Simulation summary

Within PBEsol+DMFT, ordered TiI₂.₅Br₀.₅ in Amm2 (under biaxial strain of +3% in the (001) plane, other dimensions fixed) is found to have a largest lasting magnetic moment of any d shell in the paramagnetic regime of 0.792 μ_B, a largest equal-time local magnetic moment of any d shell of 1.562 μ_B and a quasi-particle mass in units of the bare band mass of 2.001.
Experiment gives LiGaSe2 (Pna21) a band gap of 3.34 eV (single crystal, 298 K). LiGaSe2 in Ibam was studied in rev-vdW-DF2, where its calculated direct band gap equals 2.203 eV.
Within PBEsol, SrGe₄Se₄S in Immm (remark: doubtful) is found to have an electron effective mass m* of 0.11 mₑ.
Within PET-OMAD-S (machine-learned potential), ZrHfB in P2₁/m (P21/m ordered phase, 64% dissimilar pairs) is found to have an arithmetic mean of the Voigt and Reuss shear moduli of 52.83 GPa, a Hill-averaged Young's modulus of 138.4 GPa, a highest zone-center phonon frequency of the computed cell of 754.3 cm⁻¹, a ΔE relative to the P2/m configuration of -0.062 meV/atom, a VRH Poisson's ratio of 0.310 and a longitudinal sound velocity v_l (polycrystalline) of 4.471 km/s.
Within HSE12, Pd₅VAs in P4/mmm (remark: doubtful: the cell isn't fully relaxed) is found to have a net spin moment of 0.32 μB per atom.
Within optPBE-vdW, TiTaHf₂O₈ in C222 is found to have a net spin moment of 0.08 μB per atom.
As measured, unstrained Co2FeGe (Fm-3m) has a saturation moment per atom of 1.498 μB (polycrystal, saturation magnetization). Co₂FeGe in P4/mmm (-0.8% (001) biaxial strain) was studied in r2SCAN, where its net spin moment equals 1.45 μB per atom.
Within r2SCAN, SrGeZnSb₂ in Cmc2₁ is found to have a calculated energy band gap of 0.00 eV.
Within HSE06, distrontium stannate (Sr₂SnO₄) in P4₂/ncm ([001] axis strained uniaxially by +0.5%) is found to have a strain averaged over the two transverse directions of -0.176 %.
Ru₄NbGe₃ in I4/mmm was studied in PBEsol, where its volume equals 14.0 Å³ per atom.
TaHfTeSSe₂ in Pm (+1.2% (001) biaxial strain) was studied in MVS, where its average DOS within approximately ±0.4 eV of the Fermi level equals 0.432 states/eV per atom.
C₂₆H₂₆Br₂N₂O₃ in P1̄ was studied in OFR2 (remark: doubtful), where its electron effective mass m* equals 6.29 mₑ.
Within rigid-ion Morse (force field), Fe₃CrLi₄O₈ in P2/m (-1.6% (001) biaxial strain) is found to have a volume of 8.5 Å³ per atom.
SnAg₂Se₂Te in Cmc2₁ was studied in PBEsol, where its calculated energy band gap equals 0.00 eV.
Within r2SCAN, Ru₂MgP in Cmcm is found to have an average DOS within approximately ±0.2 eV of the Fermi level of 0.479 states/eV per atom.
Within PBEsol, Zn₄Pd₃Mn in P4/mmm (-1% (001) biaxial strain) is found to have a net spin moment of 0.34 μB per atom.